- orthorhombic TaSc₂MgS₆ (Imma, orthorhombic): r2SCAN+rVV10 mean atomic volume 21 Å³ per atom
- La2SnO5 (P21/c): r2SCAN+rVV10 mean atomic volume 14 Å³ per atom
- Cr2Mo2Te5 (C2/m): r2SCAN+rVV10 mean atomic volume 23 Å³ per atom
- hexagonal Zr₇B₃ (P6₃mc, hexagonal): r2SCAN mean atomic volume 18 Å³ per atom
- tetragonal AlCo₄U₄Ge (P-4, tetragonal): r2SCAN mean atomic volume 17 Å³ per atom
- tetragonal Fe₄Nb₄TaGe₄ (I4/m, tetragonal): r2SCAN mean atomic volume 15 Å³ per atom
- cubic CuIrTi₆ (Pm-3, cubic): r2SCAN mean atomic volume 16 Å³ per atom
- orthorhombic In₂YN₃ (Pmn2₁, orthorhombic): r2SCAN mean atomic volume 15 Å³ per atom
- cubic RuMn₂Hf₃O (F-43m, cubic): r2SCAN mean atomic volume 15 Å³ per atom
- cubic Ta₃AlN₆ (Ia-3, cubic): r2SCAN mean atomic volume 11 Å³ per atom
- orthorhombic Tc₂LaNaO₆ (Pmc2₁, orthorhombic): HSE06 mean atomic volume 12 Å³ per atom
- cubic MgS (P-43m, cubic): r2SCAN mean atomic volume 26 Å³ per atom; vs observed: MgS (Fm-3m): volume = 17.61 Å³/atom (diffraction)
- orthorhombic ScB₂C₂ (Pbam, orthorhombic): r2SCAN mean atomic volume 9 Å³ per atom
- orthorhombic GaCuP (Pmm2, orthorhombic), nonmagnetic calculation: r2SCAN+rVV10 mean atomic volume 17 Å³ per atom
- triclinic Ti₃AlYCa₃O₁₂ (P1, triclinic): B3LYP mean atomic volume 11 Å³ per atom
- monoclinic HfCrO₅ (C2, monoclinic): r2SCAN+rVV10 mean atomic volume 13 Å³ per atom